First-principles data

- NiCu4Al2 in R3m, (11-20) surface, 4.0 Å film: r2SCAN meta-GGA work function 4.52 eV
- orthorhombic In5PAs2Sb2 in Imm2, No. 44: PET-OMat-S (machine-learned potential) energy of formation -0.17 eV/atom
- (11-20) trigonal InSnRbCl6 surface in P312, No. 149, 10.6 Å film: HISS electron affinity 3.09 eV
- Bi3InS6 in Cmc21, P substituting for S (site 1 of 4), 1 in 24: r²SCAN+D3(BJ) (remark: doubtful: it includes the strain energy of another functional's geometry) substitution energy 2.21 eV
- (11-20) hexagonal AlGaSc4N2 surface in P-6m2, No. 187, 6.4 Å film: DFT-LDA (remark: doubtful) density of states within about 0.2 eV of the Fermi level 0.825 states/eV per atom
- PbC2N2S2 in C2/c, neutral N interstitial, 28-atom cell: HSE06 hybrid DFT calculated widest gap near the Fermi level 1.680 eV, calculated gap between filled and empty levels 1.680 eV, net spin moment of the cell 1 μB, largest spin moment on one atom 0.212 μB
- Ga2TeS in C2/m: PET-OMAD-S+D3(BJ) (machine-learned potential) energy of formation -0.45 eV/atom
- ZrTi2Fe3 in P4/mmm, (110) surface, 8.4 Å film: BEEF-vdW (remark: doubtful: it includes the strain energy of another functional's geometry) surface energy 2.27 J/m2
- L12 Pd3V, Zr at the vanadium position, 1 in 8: PBEsol+DMFT (remark: not the ground state) largest lasting moment of a d shell in the paramagnet 1.800 μB, largest instantaneous moment of a d shell 2.467 μB
- rhombohedral Cr3Ta4C7 in R3, No. 146, Hf at the Ta position (site 1 of 2), 1 in 8: r2SCAN meta-GGA density of states within about 0.4 eV of the Fermi level 0.274 states/eV per atom, spin polarisation near the Fermi level 24.67 %, net spin moment of the cell 14.91 μB, largest spin moment on one atom 2.385 μB
- orthorhombic In5P2As3 in F222, No. 22, Sn at the As position (site 2 of 2), 1 in 9: HSE06 hybrid DFT substitution energy 1.90 eV
- quadruple perovskite Cu3Fe4SrO12 in Im-3, No. 204: DFT (PBEsol) density of states within about 0.4 eV of the Fermi level 0.518 states/eV per atom, spin polarisation near the Fermi level -18.24 %, largest spin moment on one atom 2.144 μB
- tetragonal CuTiGeSi in P4/nmm, No. 129, neutral Si antisite on the Cu site, 32-atom cell: EV93 density of states within about 0.4 eV of the Fermi level 0.305 states/eV per atom
- HfTi2Si2 in P4/mbm: r2SCAN meta-GGA density of states within about 0.4 eV of the Fermi level 0.665 states/eV per atom
- TeSe2 in C2/m, sheet, 3 layers: r²SCAN+D3(BJ) mean distance to the nearest neighbour 2.530 Å, height between the outermost atoms 10.12 Å, mean spacing of the layers 4.166 Å
- alpha-cristobalite germanium(IV) oxide, Pt at the Ge position, 1 in 8: HSE06 hybrid DFT calculated widest gap near the Fermi level 1.985 eV, calculated gap between filled and empty levels 1.835 eV, net spin moment of the cell 2 μB, largest spin moment on one atom 0.821 μB; vs experimental value: undoped GeO2 (rutile, P42/mnm): band gap 4.68 eV (10 K, optical absorption)
- monoclinic AgY4SeS2 in P2/m, No. 10: r2SCAN meta-GGA density of states within about 0.4 eV of the Fermi level 0.513 states/eV per atom
- IrV2C, thin film exposing the (11-20) face, about 7 Å thick (on the ordered crystal's own axes), with Co for the outermost Ir: DFT (PBEsol) net moment 0.05 μB/atom
- trigonal Hg2SSe in P3m1, No. 156, neutral missing Hg atom (next to 3 S and 1 Se), 36-atom cell: r2SCAN meta-GGA mean outward shift of the defect site's first shell of neighbours -0.137 Å, largest shift of a host atom 0.251 Å
- orthorhombic zinc diphosphide in Pna21, No. 33: r2SCAN meta-GGA (remark: doubtful) hole mass (harmonic mean over directions) 0.414 m_e; vs experimental value: ZnP2 (P21/c): hole mass 4.27 m_e (along a, exciton reflectivity and transmission spectra)
- rhombohedral PbCdO3 in R-3, No. 148, N at the O position, 1 in 18: r2SCAN meta-GGA calculated gap between filled and empty levels 0.000 eV
- Ni2SnAs in Pmmn, (001) surface, 13.0 Å film: r²SCAN+rVV10 density of states within about 0.2 eV of the Fermi level 0.563 states/eV per atom
- orthorhombic Co12TiTa3 in Immm, No. 71: DFT (PBEsol) volume 11.7 Å³/atom
- Pt5Zn4Ga in P4/mmm, (101) surface, 5.6 Å film: DFT (PBEsol) density of states within about 0.2 eV of the Fermi level 0.298 states/eV per atom